{"compound": "NiAs2O4(100) slab", "space_group": "P4_2/mbc", "method": "r2SCAN+U", "E_surf [J/m^2]": 0.47}
{"compound": "Na5Tb4Si4O16F", "space_group": "I-4", "method": "r2SCAN", "remark": "4f moments left out", "total magnetic moment per atom [μB per atom]": 0.00}
{"compound": "TiBeB", "space_group": "P6_3/mmc", "method": "r2SCAN", "resistivity ρ at 300 K [uOhm cm]": 14.0}
{"compound": "TiOS", "space_group": "I4/m", "method": "r2SCAN+rVV10", "B0 [GPa]": 96}
{"compound": "V3BN", "space_group": "Pnma", "method": "r2SCAN", "formation energy per atom [eV atom⁻¹]": -0.82}
{"compound": "Zr10Al9C16", "space_group": "P6_3/mmc", "method": "r2SCAN", "volume per atom [Å3/atom]": 12.2}
{"compound": "ramsdellite titania", "space_group": "Pnma", "method": "HSE06", "calculated smallest direct band-gap energy Eg,dir [eV]": 4.28, "theoretical density [g/cm³]": 3.89, "energy relative to the most stable decomposition products [meV per atom]": 62, "measured": "density = 3.87 g/cm³ (TiO2-R (ramsdellite)); TiO2 (anatase, I41/amd): smallest direct gap = 3.5 eV"}
{"compound": "KMnTe2(110) slab", "space_group": "I-4m2", "method": "r2SCAN", "E_vac − EF [eV]": 4.51}
{"compound": "TaWAs2(11-20) slab", "space_group": "P-6m2", "method": "r2SCAN", "E_surf [J/m^2]": 1.39}
{"compound": "CaLa2PdAu5In3", "space_group": "I-4m2", "method": "r2SCAN", "formation energy per atom [eV atom⁻¹]": -0.71}
{"compound": "Mg2BeS3", "space_group": "Imm2", "method": "r2SCAN", "modulus of elasticity in shear [GPa]": 29, "Young's modulus [GPa]": 77}
{"compound": "LiZrAlC2", "space_group": "P2/m", "method": "r2SCAN", "formation energy per atom [eV atom⁻¹]": -0.39}
{"compound": "Ag8Nb9S17F", "space_group": "P6_3mc", "method": "HSE06", "calculated electronic band gap [eV]": 0.23}
{"compound": "ScGe3", "space_group": "Pm-3m", "method": "r2SCAN", "current spin polarization P (majority minus minority) [%]": 0.00, "ħω_p (minimum over directions) [eV]": 8.58, "highest Drude plasma frequency along any direction [eV]": 8.58, "resistivity–mean free path product [10⁻¹⁶ Ω m²]": 7.2, "product of bulk resistivity and mean free path along the most favourable axis [10⁻¹⁶ Ω m²]": 7.2, "worst-axis ρλ product [10⁻¹⁶ Ω m²]": 7.2}
{"compound": "Bi3Co2NbO9", "space_group": "Pc", "method": "r2SCAN+U", "formation energy per atom [eV atom⁻¹]": -1.73}
{"compound": "Li7B8C8", "space_group": "P-3m1", "method": "r2SCAN", "formation energy per atom [eV atom⁻¹]": -0.37}
{"compound": "Y4ON3", "space_group": "Pm-3m", "method": "r2SCAN", "modulus of elasticity in shear [GPa]": 125, "Young's modulus [GPa]": 302}
{"compound": "LiZrIrSn", "space_group": "F-43m", "method": "r2SCAN with spin-orbit coupling", "r2SCAN spin splitting at the valence band maximum [meV]": 6, "coefficient of the k-linear term in the valence-band-edge spin splitting calculated with r2SCAN [eV Å]": 0.12, "Rashba-like share of the spin pattern at the top of the valence band (r2SCAN meta-GGA) [%]": 0.00, "conduction-band-edge spin splitting calculated with r²SCAN [meV]": 0.000, "linear-in-k spin-splitting parameter of the conduction band edge from r²SCAN [eV Å]": 0.05}
{"compound": "AuPS4", "space_group": "P-1", "method": "HSE06", "calculated smallest direct band-gap energy Eg,dir [eV]": 2.24}
{"compound": "Al2SiO5", "space_group": "Imm2", "method": "r2SCAN", "volume per atom [Å3/atom]": 9.1, "measured": "Al2SiO5 (P-1): volume = 9.17 Å³/atom (diffraction)"}
{"compound": "aluminium oxide", "space_group": "C2/m", "method": "r2SCAN", "modulus of elasticity in shear [GPa]": 60, "Young's modulus [GPa]": 154, "measured": "Al2O3 (phase not stated): Young's modulus = 390 GPa (298 K); Al2O3 (trigonal, R-3c): shear modulus = 163 GPa (polycrystal, 293 K)"}
{"compound": "Li2YScSe2S2(01-15) slab", "space_group": "R-3m", "method": "r2SCAN", "E_surf [J/m^2]": 0.58}
{"compound": "MgZn4Be3Te8", "space_group": "P-4", "method": "HSEsol", "total magnetic moment per atom [μB per atom]": 0.00}
{"compound": "RbZnAuTe2", "space_group": "Pbcm", "method": "HSE06", "volume per atom [Å3/atom]": 34.7}